| Compound | Symmetry | System | experiment | Theory | Remark | Result |
|---|---|---|---|---|---|---|
| ZrNiLi$_2$O$_4$ | C2/m | -2.4% strain along the [010] axis, no transverse cell relaxation | - | DFT-PBE | - | hole effective mass (harmonic mean over directions) 1.431 m_0; maximum local spin moment 1.510 μ_B; E(ε) − E(0) 5.887 meV/atom; applied uniaxial stress (σ > 0 for tension) -7.442 GPa |
| AlLuSc$_2$O$_6$ | P-6m2 | at 16 GPa | - | DFT-PBE | - | hole effective mass (harmonic mean over directions) 1.605 m_0 |
| InSc$_2$YN$_4$ | I-4m2 | - | - | DFT (LDA) | - | hole effective mass (harmonic mean over directions) 0.326 m_0 |
| AlCuO$_2$ | Pna2$_1$ | +2% biaxial strain parallel to (010) | unstrained AlCuO2 (delafossite 3R, R-3m): hole mass = 0.9 m_e (single crystal, in the basal plane, 300 K, ARPES) | DFT-PBEsol | doubtful | hole effective mass (harmonic mean over directions) 8.486 m_0 |
| PbZnTe2 | P-4m2 | - | - | PBE+D3(BJ) | doubtful: the gap is so narrow that the bands may be inverted | hole effective mass (harmonic mean over directions) 0.335 m_0 |
| Ti$_2$SnBa$_3$O$_9$ | Amm2 | - | - | PBE+U | doubtful | hole effective mass (harmonic mean over directions) 1.159 m_0 |
| Pb2HfTiO6 | P4mm | - | - | DFT (LDA) | - | hole effective mass (harmonic mean over directions) 0.521 m_0 |
| Ge$_3$N$_4$ | Fd-3m | in the Si$_3$N$_4$ lattice | - | DFT (LDA) | - | hole effective mass (harmonic mean over directions) 0.886 m_0 |
| MoWSe$_4$ | - | nanosheet, biaxial in-plane strain ε = +1.6% | - | GFN1-xTB (tight binding) | doubtful | hole effective mass (harmonic mean over directions) 0.942 m_0 |
| Mo$_2$SSe$_3$ | P-3m1 | - | - | rVV10 | - | hole effective mass (harmonic mean over directions) 0.989 m_0 |
| GeBr4 | P21/c | at 3 GPa | - | r²SCAN+D3(BJ) | doubtful | hole effective mass (harmonic mean over directions) 0.951 m_0 |
| Y2GeSnO7 | Cm | -1.5% biaxial strain in the (010) plane | - | optB88-vdW | doubtful | hole effective mass (harmonic mean over directions) 2.362 m_0 |
| Pb$_6$S$_3$SeTe$_2$ | C2/m | (100)-plane biaxial strain: +1%, cell clamped out of plane | - | DFT-PBE | doubtful | hole effective mass (harmonic mean over directions) 0.155 m_0 |
| SnGeSi$_2$O$_8$ | P3m1 | - | - | DFT-PBE | - | hole effective mass (harmonic mean over directions) 2.164 m_0 |
| Ge$_4$SSe$_3$ | Pm | - | - | GLLB-SC | - | hole effective mass (harmonic mean over directions) 0.578 m_0 |
| Sn$_2$ZrBa$_3$O$_9$ | P4/mmm | - | - | DFT-PBE | - | hole effective mass (harmonic mean over directions) 1.863 m_0 |
| cubic BaCl$_2$ | Fm-3m | +0.5% uniaxial deformation along [001] | - | GLLB-SC | doubtful | hole effective mass (harmonic mean over directions) 1.327 m_0 |
| Zr$_3$HfO$_8$ | P-42m | -2% biaxial strain parallel to (110) | - | DFT-PBE | doubtful | hole effective mass (harmonic mean over directions) 1.361 m_0 |
| GaS | R-3m | (0001)-plane biaxial strain: +2.4%, cell clamped out of plane | - | PBE+D3(BJ) | - | hole effective mass (harmonic mean over directions) 0.344 m_0; E(ε) − E(0) 9.379 meV/atom; mean in-plane stress (negative in compression) 2.938 GPa |
| Ge$_2$AlTaO$_6$ | Fm-3m | - | - | DFT-PBE | doubtful | hole effective mass (harmonic mean over directions) 0.668 m_0 |
| HfZrPb$_2$O$_6$ | I4mm | - | - | vdW-DF-cx | - | hole effective mass (harmonic mean over directions) 0.562 m_0 |
| CaSrTi2O6 | P4/mmm | at 6 GPa | - | DFT (r2SCAN) | doubtful | hole effective mass (harmonic mean over directions) 1.129 m_0 |
| RbCs$_5$Br$_6$ | P2/m | in the Cs$_5$RbI$_6$ lattice | - | AM05 | doubtful | hole effective mass (harmonic mean over directions) 1.971 m_0 |
| Nb$_2$LiKO$_6$ | R3 | -2% biaxial strain parallel to (0001) | - | DFT-PBE | doubtful | hole effective mass (harmonic mean over directions) 3.211 m_0 |
| double perovskite Cs2CuBiCl6 | Fm-3m | at 4 GPa | - | optB88-vdW | - | hole effective mass (harmonic mean over directions) 0.402 m_0 |
| Sc5InN6 | C2/m | - | - | SCAN | - | hole effective mass (harmonic mean over directions) 0.480 m_0 |
| NaRbS | P4/nmm | - | - | RPBE | doubtful | hole effective mass (harmonic mean over directions) 1.587 m_0 |
| Al$_2$GaInSbAs$_3$ | Amm2 | - | - | PW91 | - | hole effective mass (harmonic mean over directions) 0.119 m_0 |
| BiRb$_3$ | Fm-3m | at 2 GPa | - | WC | - | hole effective mass (harmonic mean over directions) 0.690 m_0 |
| NaKCl$_2$ | P-3m1 | +1.5% biaxial strain parallel to (0001) | - | DFT-PBE | - | hole effective mass (harmonic mean over directions) 1.614 m_0; E(ε) − E(0) 1.130 meV/atom; mean in-plane stress (negative in compression) 0.583 GPa |
| 3R-MoSSe | - | +2% uniaxial deformation along [11-20] | - | GFN1-xTB (tight binding) | - | hole effective mass (harmonic mean over directions) 1.120 m_0; E(ε) − E(0) 2.884 meV/atom; applied uniaxial stress (σ > 0 for tension) 2.421 GPa |
| Al$_2$MgS$_2$Se$_2$ | R-3m | -2.4% biaxial strain parallel to (0001) | - | DFT (LDA) | - | hole effective mass (harmonic mean over directions) 0.828 m_0; E(ε) − E(0) 10.65 meV/atom; mean in-plane stress (negative in compression) -3.378 GPa |